First-principles data

## TiNb2CN2 (space group P3m1)
PBEsol results
volume: 10 Å³ per atom

## Cd4SSe2Te (space group P3m1, no. 156), (0001) biaxial strain, ε = -0.5%
PET-OMat-S (machine-learned potential) results
volume: 30 Å³ per atom

## Na6NP (space group P-6m2, no. 187)
PET-MAD-S 1.6 (machine-learned potential) results
volume: 20 Å³ per atom

## CdZn4S5 (space group R3m)
PBEsol results
volume: 20 Å³ per atom

## aluminum arsenate (space group P3_121, no. 152)
PBEsol results
volume: 14 Å³ per atom
observed: volume = 13.63 Å³/atom (293 K, diffraction)

## lutetium fluoride (space group P-3m1, no. 164), under an applied pressure of 4 GPa
PET-OMat-S+D3(BJ) (machine-learned potential) results
volume: 13 Å³ per atom

## GeO2 (space group P43212)
PET-MAD-S 1.6 (machine-learned potential) results
volume: 15 Å³ per atom
observed: GeO2 (P42/mnm): volume = 9.26 Å³/atom (diffraction)

## CaCoCr3O8 (space group R-3m)
PBE+U results
volume: 13 Å³ per atom

## Pt3Ge2 (space group Cmcm, no. 63)
PBEsol results
volume: 16 Å³ per atom
observed: Pt3Ge2 (Pnma): volume = 15.83 Å³/atom (diffraction)

## In2AlAs3 (space group I-4m2, no. 119)
PET-OMAD-S+D3(BJ) (machine-learned potential) results
volume: 26 Å³ per atom

## Ti3PdSi4 (space group Pm, no. 6)
MACE-MPA-0 (machine-learned potential) results
volume: 15 Å³ per atom

## rutile vanadium dioxide (space group P4_2/mnm, no. 136)
MACE-MPA-0 (machine-learned potential) results
volume: 10 Å³ per atom
observed: volume = 9.77 Å³/atom (diffraction)

## MnCoPdNi (space group Pmm2, no. 25)
PBE results
volume: 13 Å³ per atom

## K2TeOF4 (space group Cmcm, no. 63), under an applied pressure of 5 GPa
r²SCAN results
volume: 15 Å³ per atom
observed: K2TeOF4 (Cmcm) at ambient pressure: volume = 17.95 Å³/atom (diffraction)

## Cs2PbZnBr6 (space group Pmm2, no. 25)
SevenNet-l3i5 (machine-learned potential) results
volume: 39 Å³ per atom

## In4As3N (space group P-43m, no. 215)
PBEsol results
volume: 24 Å³ per atom

## HfZrS4 (space group P-4m2, no. 115)
PBE results
volume: 21 Å³ per atom

## MgCd2ZnS4 (space group P3m1, no. 156), -2.4% uniaxial deformation along [11-20]
PBEsol results
volume: 23 Å³ per atom

## tiemannite (mercury selenide)
PET-MAD-S 1.6 (machine-learned potential) results
volume: 30 Å³ per atom
observed: volume = 28.15 Å³/atom (diffraction)

## Al2NP (space group R3m, no. 160)
PET-MAD-S 1.6 (machine-learned potential) results
volume: 15 Å³ per atom

## Ni4GeSi3 (space group P2_1, no. 4)
PBE results
volume: 13 Å³ per atom

## GdYV2O8 (space group I-4m2, no. 119)
MACE-MPA-0 (machine-learned potential) results
volume: 14 Å³ per atom

## Ga5AlAs6 (space group Cm, no. 8), (001) biaxial strain, ε = -0.75%
MACE-MPA-0+D3(BJ) (machine-learned potential) results
volume: 23 Å³ per atom

## BaSr2Ti2SnO9 (space group P3m1), +2% biaxial strain in the (11-20) plane
PET-OMat-S (machine-learned potential) results
volume: 13 Å³ per atom